DFT results

rhombohedral AgBaCuSi [R3m] by vdW-DF -> density of electronic states g(E) within roughly 0.2 eV on either side of the Fermi level 0.399 states/eV per atom, avg. Fermi velocity vF 5.829 10⁵ m/s
trigonal CdCl₆InRb [P312] by PBEsol -> calculated band gap Eg 3.6 eV
Mg3N2 [R-3c], -1% uniaxial strain along [0001] by PBEsol -> V/N 12 Å^3/atom
monoclinic La₂O₇Si₂ [C2/m] by r2SCAN+D3(BJ)-ATM -> static dielectric constant ε0 11
GaP [P63/mmc], at 2 GPa by HSE12s -> V/N 16 Å^3/atom; vs lab value: GaP (F-43m) at ambient pressure: volume = 20.24 Å³/atom (diffraction)
K2NiF4-type Ca₂O₄Si, under biaxial strain of +3% in the (100) plane, other dimensions fixed by SOGGA -> strain energy 20.67 meV atom⁻¹, mean in-plane stress σ∥ (positive = tensile) 10.10 GPa
cubic Ag₅Sr [F-43m] by PET-OMAD-S (machine-learned potential) (remark: without LO-TO splitting) -> maximum zone-center phonon frequency (no LO-TO splitting) 226 1/cm
Cu2AgSn2 [P-3m1] by PET-OMAD-S (machine-learned potential) -> c44 15.13 GPa, νH 0.432, vL (polycrystal) 3.303 km/s, aggregate shear-wave velocity VS 1.145 km/s, Debye temperature (elastic) 147.1 K
RuPtZnAl [F-43m] by PBEsol+DMFT -> largest long-lived d-shell local moment in the paramagnetic state 0.075 Bohr magnetons, max. d-shell μ_inst 1.360 Bohr magnetons, quasiparticle mass enhancement factor m*/mb 1.126
tetragonal Ir₅Pt₃ [P4/mmm], pressure: 7.5 GPa by PET-MAD-S 1.6 (machine-learned potential) -> lowest zone-center optical phonon frequency (negative if imaginary) 53.92 1/cm
3C-CSi, under biaxial strain of +0.5% in the (111) plane by PBEsol -> lowest zone-center optical phonon frequency (negative if imaginary) 779.0 1/cm
cubic GaRu₂V [Fm-3m] by PBEsol -> calculated band gap Eg 0.0 eV
monoclinic AsBrCdS₂ [C2/m] by PBEsol -> calculated band gap Eg 1.1 eV
RbKPb2S3 [Cm] by r²SCAN -> average electronic part of the relative permittivity 5.659, long-wavelength index of refraction (isotropic average) 2.379
tetragonal BC₂In₂ [I4/mmm] by r²SCAN -> V/N 13 Å^3/atom
rhombohedral InN₂Sc [R3m], under biaxial strain of -1.5% in the (0001) plane, other dimensions fixed by DD-RSH-CAM -> calculated band gap Eg 2.5 eV
YInGa2N4 [I-4] by PBEsol -> Debye temperature (elastic) 407.2 K
L10 PtV, uniaxially strained by +1% along [001] by TPSS -> density of electronic states g(E) within roughly 0.2 eV on either side of the Fermi level 0.685 states/eV per atom, avg. Fermi velocity vF 4.681 10⁵ m/s
tetragonal AgSr₂ [I4/mcm] by HSE06 (remark: without LO-TO splitting) -> maximum zone-center phonon frequency (no LO-TO splitting) 114 1/cm
trigonal GaInO₆Sc₂ [P-3m1] by MACE-MPA-0+D3(BJ) (machine-learned potential) -> V/N 12 Å^3/atom
NTi, under biaxial strain of +1.5% in the (001) plane, other dimensions fixed by r²SCAN -> avg. NN distance rNN 2.116 Å, minimum first-shell distance around Ti 2.116 Å, distance from Ti to its farthest first-shell neighbor 2.148 Å
orthorhombic GeO₄Zr [Cmmm], under biaxial strain of +3% in the (001) plane, other dimensions fixed by GAM -> calculated lowest direct bandgap 1.205 eV
monoclinic CH₄ [C2/c] by HISS -> calculated band gap Eg 10.2 eV
tetragonal C₂MoN₂Nb₃ [P4/mmm] by PET-OMat-S (machine-learned potential) -> V/N 11 Å^3/atom